crystal  space group  system  theory  V/N [Å^3/atom]  observed
α-quartz SiO2  P3221  +3.6% biaxial strain in the (0001) plane  PBEsol  13.8  unstrained SiO2 (P3221): volume 12.58 Å³/atom (298 K, diffraction)